DFT results

We ran r²SCAN on GdLaO₂Cl₂ (P4mm) and found that its net magnetization is 0.0 μB/atom.

We ran r²SCAN on NaLi2Ru6O12 (P-6) and found that its net magnetization is 0.0 μB/atom.

When CoHfF6 (R-3) is calculated with r2SCAN+U, the net magnetization is 0.0 μB/atom.

We ran r²SCAN on Ga₂AlCrS₆ (gallium aluminum chromium sulfide) (C2/c) and found that its net magnetization is 0.0 μB/atom.

When VSrTeO₆ (P-31c) is calculated with r²SCAN, the net magnetization is 0.0 μB/atom.

We ran r²SCAN on the Rh-Pt compound Rh₃Pt₄ (Immm) and found that its net magnetization is 0.4 μB/atom.

When the Ni-Rh-Pt compound Ni₃RhPt₄ (I4/mmm) is calculated with r²SCAN, the net magnetization is 0.6 μB/atom.

When FeSrIO₆ (P312) is calculated with r²SCAN, the net magnetization is 0.0 μB/atom.

We ran r²SCAN on Ti₆RuSi₂ (titanium ruthenium silicide) (P-62m) and found that its net magnetization is 0.0 μB/atom.

We ran r2SCAN+U on Li2NiSn(PO4)2 (P21/m) and found that its net magnetization is 0.0 μB/atom.

When Ce₆PaS₁₂ (cerium protactinium sulfide) (R-3) is calculated with r2SCAN+rVV10, the net magnetization is 0.3 μB/atom.

When V4MnNi15 (P4/mmm) is calculated with r²SCAN, the net magnetization is 0.4 μB/atom.

When Ca₂Sc₂Bi₂S (calcium scandium bismuth sulfide) (I4/mmm) is calculated with r2SCAN+rVV10, the net magnetization is 0.2 μB/atom.

We ran r²SCAN on GdCo₃B₂ (gadolinium cobalt boride) (P6/mmm) and found that its net magnetization is 0.0 μB/atom. Measurements on GdCo3B2 (P6/mmm) find a saturation moment per atom of 1.15 μB (magnetization).

We ran r2SCAN+U on Na₂Ca₃PuO₆ (sodium calcium plutonium oxide) (C2/m) and found that its net magnetization is 0.0 μB/atom.

We ran r²SCAN on CeCuF₅ (cerium copper fluoride) (C2/c) and found that its net magnetization is 0.2 μB/atom.